We ran DFT-LDA on rhombohedral Bi2 Ca1 O6 Zr1 [#146] and found that its shear modulus (Hill average) is 36.13 GPa, its Young's modulus (Hill average) is 97.29 GPa, its elastic constant C11 is 187.6 GPa, its elastic constant C12 is 128.2 GPa and its elastic constant C13 is 65.56 GPa.

When Ba2IrZnN [P4/mmm] is calculated with HSE06 hybrid DFT, the elastic constant C33 is 313.8 GPa, the elastic constant C44 is 23.46 GPa, the Poisson's ratio (Hill average) is 0.280, the longitudinal speed of sound in a polycrystal is 3.820 km/s, the transverse speed of sound in a polycrystal is 2.111 km/s and the elastic Debye temperature is 238.3 K.

When trigonal I1 Li1 Mg1 Te1 [#156] is calculated with r2SCAN meta-GGA, the density is 3.856 g/cm³, the mean distance to the nearest neighbour is 2.810 Å, the lattice constant a is 4.414 Å, the lattice constant c is 7.295 Å and the mean distance from the Li site to its 6 nearest neighbours is 3.080 Å.

When tetragonal Hg1 Na2 S2 [#139] is calculated with PET-OMAD-S (machine-learned potential) (remark: without LO-TO splitting), the top optical phonon is 374 cm-1.

When trigonal F6 In2 Zr1 [#164] is calculated with rVV10, the calculated band gap is 3.41 eV.

Measurements on unstrained Ba3 O9 Sr1 Ta2 (P-3m1) find a = 5.95, c = 7.47 Å (powder). We ran r2SCAN meta-GGA on trigonal Ba3 O9 Sr1 Ta2 [#164] (-1% (0001) biaxial strain) and found that its lattice constant a is 5.902 Å, its lattice constant c is 7.669 Å, its density is 7.217 g/cm³, its mean distance to the nearest neighbour is 2.175 Å, its shortest distance from Ba to its first shell of neighbours is 2.896 Å and its longest distance from Ba to its first shell of neighbours is 2.953 Å.

We ran DFT (PBEsol) on tetragonal H1 N1 Sr1 [#107] and found that its lowest optical phonon at the zone centre (negative if imaginary) is 211.2 cm⁻¹, its mean electronic relative permittivity is 4.709, its long-wavelength refractive index (mean over directions) is 2.170 and its birefringence (extraordinary less ordinary index) is -0.098.

When orthorhombic Co1 Pt1 Si2 [#26] is calculated with DFT (PBEsol), the energy of formation is -0.72 eV/atom.

When trigonal Ba2 Cd1 F6 [#164] is calculated with SevenNet-0+D3(BJ) (machine-learned potential), the volume is 16.4 Å³/atom.

When NaBiTi2O6 [Imm2] is calculated with DFT (PBEsol) (remark: doubtful), the mean electron mass is 0.91 m_e.

When Ta2NbAl9 [Fmmm] is calculated with DFT (PBEsol), the volume is 15.6 Å³/atom.

We ran r2SCAN meta-GGA on orthorhombic K1 P1 S3 [#71] and found that its mean electronic relative permittivity is 3.774 and its long-wavelength refractive index (mean over directions) is 1.943.

We ran OFR2 on orthorhombic Pd1 Sn1 Y2 [#38] and found that its volume is 24.5 Å³/atom.

We ran HSE12s on CdPbF6 [R-3] (remark: doubtful: it relaxed to a cell whose proportions differ from the given one's by over 8%) and found that its calculated band gap is 4.66 eV.

We ran DFT (PBEsol) on MgRhCu2 [I-4m2] and found that its energy of formation is -0.12 eV/atom.

We ran r2SCAN meta-GGA on rhombohedral Cu1 Sr2 Zn1 [#160] and found that its phonon-limited resistivity at 300 K is 15.8 μΩ cm.